Simulation summary

crystal & symmetry & case & method & average volume per atom [Å³ per atom] & experimental value \\
\hline
In2Ga2As3Sb & Amm2 & - & DFT-LDA & 26.5 & - \\
NiMo$_{3}$ & Pm-3n & - & DFT-LDA & 13.9 & - \\
GaAlBaSe$_{4}$ & Ama2 & -3% uniaxial strain along [001] & GGA-PBEsol & 27.6 & - \\
ordered Cs$_{1.5}$Rb$_{0.5}$NaAs & P3m1 & - & HSE & 40.9 & - \\
GaTi$_{6}$O & R-3 & - & GGA-PBEsol & 14.7 & - \\
hexagonal magnesium boron nitride & - & - & r²SCAN & 12.4 & volume 12.46 Å³/atom (diffraction) \\
ordered Ba$_{0.5}$Sr$_{0.5}$SO$_{3}$ & R-3 & - & DFT-LDA & 15.7 & - \\
Co$_{4}$LuY$_{3}$ & Cm & at 2.5 GPa & r²SCAN & 19.1 & - \\
SnTa$_{5}$ & Cmmm & - & HSE & 18.4 & - \\
AuKCl2 & P6_3/mmc & - & GGA-PBEsol & 37.6 & - \\
NbB$_{4}$ & C2/m & - & PET-MAD-S 1.6 (machine-learned potential) & 9.0 & - \\
CdCaO$_{2}$ & Pnma & - & r2SCAN+D4 & 13.5 & - \\
ordered PbSe$_{0.5}$Te$_{0.5}$ & P4/nmm & +1.6% biaxial strain in the (001) plane & PET-OMat-S (machine-learned potential) & 33.7 & - \\
AgCu$_{2}$ScY$_{2}$O$_{6}$ & C2 & - & MACE-MPA-0+D3(BJ) (machine-learned potential) & 15.0 & - \\
CdI2-type vanadium diiodide & - & -1.5% uniaxial strain along [1-100] & r2SCAN+D3(BJ) & 32.1 & - \\
ordered Cd$_{0.5}$Zn$_{0.5}$Se & R3m & +1% biaxial strain in the (0001) plane & SevenNet-l3i5 (machine-learned potential) & 27.1 & - \\
B$_{2}$AsP & Cm & - & MS-B86bl & 12.8 & - \\
ordered Ga$_{0.25}$Al$_{0.75}$Sb$_{0.75}$As$_{0.25}$ & Pmm2 & +1.5% biaxial strain in the (100) plane & HSE & 28.2 & - \\
ordered Ga$_{0.5}$Al$_{0.25}$In$_{0.25}$P & Cm & - & PET-OMAD-S (machine-learned potential) & 21.6 & - \\
alpha-copper gallium oxide & - & at 2.5 GPa & GGA-PBEsol & 10.7 & CuGaO2 (R-3m) at ambient pressure: volume 11.32 Å³/atom (diffraction) \\
Li2MnSnSe4 & I-4 & - & GGA-PBEsol & 24.8 & - \\
AuLaSe$_{2}$ & Pnnm & -3% biaxial strain in the (010) plane & optB88-vdW & 27.9 & - \\
K$_{3}$H$_{2}$F & Immm & at 1.5 GPa & r²SCAN & 19.6 & - \\
CaMgZnAl & F-43m & at 1.5 GPa & HISS+SOC & 20.8 & - \\
Ga$_{2}$AgLiS$_{4}$ & I-4 & - & GGA-PBEsol & 20.3 & - \\
dimolybdenum nitride & P6$_{3}$/mmc & - & HSE & 11.8 & Mo2N (I41/amd): volume 11.76 Å³/atom (diffraction) \\
cobalt diarsenide & P2$_{1}$/c & - & r²SCAN & 15.3 & volume 15.42 Å³/atom (diffraction) \\
Bi$_{2}$Mn$_{2}$Sr & I4/mmm & at 0.5 GPa & HSE & 28.9 & - \\
TiZr$_{2}$S$_{3}$H$_{3}$Cl$_{3}$ & Cm & - & optPBE-vdW & 16.8 & - \\
Ga$_{2}$SSe$_{2}$ & Imm2 & +2% biaxial strain in the (001) plane & r²SCAN & 24.8 & - \\
ordered In$_{0.75}$Ga$_{0.125}$Al$_{0.125}$P & R3m & - & PET-OMAD-S (machine-learned potential) & 24.1 & - \\
TiSi$_{3}$O$_{8}$ & Pmmm & - & r2SCAN+rVV10 & 8.4 & - \\